| Crystal | Space group | Functional | Calculated band gap [eV] | lab value |
|---|---|---|---|---|
| double perovskite Ca2FeSbO6 | - | DFT-HSE06 | 3.5 | - |
| triclinic Ni2Pd5Au2 | #2 | DFT-r2SCAN | 0.0 | - |
| orthorhombic strontium zincate | #33 | DFT-HSE06 | 3.6 | SrZnO2 (Pnma): band gap 3.95 eV (nanostructure, optical absorption edge) |
| rhombohedral RbOsF6 | #166 | DFT-HSE06 | 3.8 | - |
| hexagonal platinic oxide | #186 | DFT-HSE06 | 3.0 | PtO2 (P-3m1): band gap 1.8 eV (nanostructure, quoted from Jin et al.) |
| Cs2Mg2SbAs | P4mm | DFT-HSE06 | 1.5 | - |
| cubic LiCu3MnS4 | #215 | DFT-HSE06 | 0.0 | - |
| monoclinic CrNbTe4 | #10 | DFT-HSE06 | 0.0 | - |
| Na2CuPdF8 | Cmmm | DFT-HSE06 | 3.7 | - |
| orthorhombic Mg2Ni2Sn | #71 | DFT-HSE06 | 0.0 | - |
| rhombohedral LiNi2AtO6 | #146 | DFT-HSE06 | 1.7 | - |
| orthorhombic Tl2TiCl5 | #47 | DFT-HSE06 | 2.6 | - |
| SbP4O12 | P-1 | DFT-HSE06 | 3.6 | - |
| monoclinic C4H3KN2O2S | #13 | DFT-HSE06 | 4.1 | - |
| K2SeO4 | Fddd | DFT-HSE06 | 5.8 | - |
| tetragonal ordered Ca4As2.5P0.5 | #82 | DFT-HSE06 | 0.0 | - |